Calculated properties

orthorhombic VOI in Pmmn
functional: r2SCAN+U+rVV10
volume: 20.7 Å³/atom

tetragonal Sc2TaIr5B2 in P4/mbm
functional: r²SCAN
volume: 14.0 Å³/atom

Y3Ge4 in Cmcm
functional: r²SCAN
volume: 22.2 Å³/atom

trigonal Nb10Ge7 in P-31m
functional: r²SCAN
volume: 16.7 Å³/atom

tetragonal Pd5HgS in P4/mmm
functional: r²SCAN
volume: 15.9 Å³/atom

Sr2YCu3O6 in P4/mmm
functional: r²SCAN
volume: 13.7 Å³/atom

monoclinic K2Cd2Te2S in C2/m
functional: r2SCAN+rVV10
volume: 32.5 Å³/atom

tetragonal MgZr2Ga2 in P4/mbm
functional: r²SCAN
volume: 19.3 Å³/atom

triclinic SrPuO2(SeO3)2 in P-1
functional: r²SCAN
volume: 16.6 Å³/atom

orthorhombic Ba7In2SbN2 in Cmmm
functional: r2SCAN+rVV10
volume: 33.4 Å³/atom

trigonal Pb2La4I3 in P-3m1
functional: r2SCAN+rVV10
volume: 38.3 Å³/atom

monoclinic Na3PrI6 in C2
functional: r2SCAN+rVV10
volume: 38.6 Å³/atom

monoclinic GeSeBr in C2/m
functional: r2SCAN+rVV10
volume: 31.3 Å³/atom

Na2AgCeBr8 in P-1
functional: r2SCAN+rVV10
volume: 30.8 Å³/atom

triclinic Li2CdCrCl6 in P1
functional: r2SCAN+U
volume: 21.1 Å³/atom

orthorhombic BaSr2CdO4 in Cmcm
functional: r²SCAN
volume: 17.8 Å³/atom

hexagonal Ca2Pd in P-62m
functional: r²SCAN
volume: 26.9 Å³/atom

Pa in I4/mmm
functional: r²SCAN
volume: 24.5 Å³/atom
measured: volume 24.94 Å³/atom (diffraction)

S5I2O18 in C2/c
functional: r2SCAN+rVV10
volume: 14.0 Å³/atom

trigonal RbNaPoCl6 in P312
functional: r2SCAN+rVV10
volume: 32.6 Å³/atom

Nb3RhIr2 in P4/mmm
functional: r²SCAN
volume: 15.8 Å³/atom

tetragonal Pd5CuP in P4/mmm
functional: r²SCAN
volume: 14.5 Å³/atom

tetragonal CsRbCdF4 in I4mm
functional: r²SCAN
volume: 20.2 Å³/atom

tetragonal Mg2Ni5CuB2 in P4/mbm
functional: r²SCAN
volume: 10.7 Å³/atom

Sr5Ca6La in Immm
functional: r²SCAN
volume: 48.0 Å³/atom

triclinic In5SnSb3Te in P1
functional: r2SCAN+rVV10
volume: 35.1 Å³/atom

orthorhombic C2H8CdCl2N4S2 in Pmn21
functional: r2SCAN+rVV10
volume: 12.4 Å³/atom
measured: volume 13.00 Å³/atom (293 K, diffraction)

tetragonal Y2MnNi3Ga4 in P-4m2
functional: r²SCAN
volume: 16.6 Å³/atom

tetragonal K2NaNbOF5 in I4mm
functional: r²SCAN
volume: 15.4 Å³/atom

V4MoRu in P4/mmm
functional: r²SCAN
volume: 13.6 Å³/atom

Ba2CdBiP in P21/m
functional: r2SCAN+rVV10
volume: 36.4 Å³/atom

monoclinic C3H5N7O7 in Pc
functional: r2SCAN+rVV10
volume: 9.6 Å³/atom
measured: volume 9.97 Å³/atom (170 K, diffraction)